Simulation summary

1. NiTiSi4 (R-3m), neutral Va_Ni defect, 24-atom cell, from the pure elements: PBEsol defect formation energy 2.16 eV
2. GeSSe (P3m1): RPBE+D3 shear modulus (Hill average) 22.63 GPa, Young's modulus (Hill average) 56.03 GPa, elastic constant C11 131.2 GPa, elastic constant C12 36.96 GPa, elastic constant C13 10.30 GPa, elastic constant C33 30.22 GPa
3. WMoS4 (Pmma), sheet, 4 layers: optB88-vdW electron affinity 4.55 eV
4. Bi2Br3I3 (Cm), sheet, 1 layer: PBE+D3(BJ) computed smallest direct gap 2.722 eV
5. Ti3HfN4 (Cmmm), O_N defect (next to 1 Hf and 5 Ti), 25% O: RPBE density of states within about 0.4 eV of the Fermi level 0.377 states/eV per atom
6. aluminum phosphide, (110)-oriented film, about 8 Å thick, with Sb for the outermost P: r²SCAN+D4 ionization energy 4.58 eV
7. B2 WMo (Pm-3m): r²SCAN+rVV10 density of states within about 0.2 eV of the Fermi level 0.479 states/eV per atom, mean Fermi velocity 6.596 10⁵ m/s
8. AlGa3N4(010) (Cm), 4.7 Å film: r2SCAN ionization energy 5.75 eV
9. bct tin (I4/mmm), neutral Va_Sn defect, 32-atom cell, from the pure elements: PBEsol defect formation energy 0.33 eV; vs experimental value: Sn (I41/amd): vacancy formation energy = 0.51 eV (assignment to single vacancy uncertain)
10. Mo3WS6Se2 (P-6m2), neutral Va_Mo defect (site 2 of 2), 36-atom cell: PBE+D3(BJ) (remark: doubtful: the moment doesn't fit the electron count, so bands are partly filled on this k-mesh) net spin moment of the cell 0.913 μB, largest spin moment on one atom 0.103 μB
11. germanium selenide, two-dimensional (2D) nanosheet: PBE electron affinity 3.38 eV
12. MoAl5 (P6322): PBEsol energy of formation -0.24 eV/atom
13. silver indium selenide (P4/nmm), neutral In_Ag defect, 32-atom cell: PBE density of states within about 0.4 eV of the Fermi level 0.278 states/eV per atom
14. Cd4S3Se(010) (Cm), 8.5 Å film: PBE surface energy 0.28 J/m2
15. CuBa(10-10) (P6_3/mmc), 7.8 Å film: LDA (remark: doubtful: it includes the strain energy of another functional's geometry) surface energy 0.91 J/m2
16. GeSi2N4 (Imma), neutral Va_Ge defect, 28-atom cell, from the pure elements: SevenNet-l3i5 (machine-learned potential) defect formation energy 7.00 eV
17. In2Na(10-11) (P6/mmm), 8.3 Å film: PBE work function 3.25 eV
18. Zr2N (P4_2/mnm), S_N defect, 1 in 8: PBEsol substitution energy 1.24 eV
19. NiCoSi4(11-20) (R-3m), 7.5 Å film: LDA (remark: doubtful) density of states within about 0.2 eV of the Fermi level 0.407 states/eV per atom
20. NbHfN2(010) (C2/m), 7.7 Å film: r2SCAN density of states within about 0.2 eV of the Fermi level 0.535 states/eV per atom
21. Mg3Zn2O5 (C2/m), (100) surface, 12.9 Å film: HSE06+D4 computed band gap 0.78 eV
22. RuGe (Pm-3m): AM05 shear modulus (Hill average) 86.89 GPa, Young's modulus (Hill average) 233.1 GPa, elastic constant C11 447.2 GPa, elastic constant C12 143.8 GPa, elastic constant C44 58.76 GPa, Poisson's ratio (Hill average) 0.341
23. La3Al2GaO9 (P-3m1), neutral La vacancy (site 1 of 2), 45-atom cell, from the pure elements: WC (remark: doubtful: it includes the strain energy of another functional's geometry) defect formation energy 12.43 eV
24. BiSi2TaO8 (I-4m2): MACE-MPA-0 (machine-learned potential) energy of formation -2.53 eV/atom
25. AsSbSTe2, neutral Va_S defect in a sheet, under +1.5% of biaxial strain in its plane, 35-atom cell, from the pure elements: SevenNet-l3i5+D3(BJ) (machine-learned potential) defect formation energy 0.69 eV
26. AlPt2Mg (P2_1): r²SCAN+rVV10 density of states within about 0.2 eV of the Fermi level 0.387 states/eV per atom
27. GeSi2(001) (C2/m), 13.5 Å film, hydrogen-capped: PBE ionization energy 4.47 eV
28. Si7C (P-43m), As_C defect, 1 in 4: GFN1-xTB (tight binding) density of states within about 0.4 eV of the Fermi level 0.142 states/eV per atom
29. Y3In3Ga2N8 (Cm): revPBE (remark: doubtful: it includes the strain energy of another functional's geometry) energy of formation -0.30 eV/atom
30. CuAl2-type Ta2Ni (I4/mcm): PBEsol lattice constant a 6.161 Å, lattice constant c 4.810 Å; vs experimental value: a = 6.216, c = 4.872 Å (diffraction)
31. NbTaLi2O6 (R3): PBEsol elastic Debye temperature 536.4 K
32. W2CuNa2O8 (P-1): r2SCAN largest spin moment on one atom 0.673 μB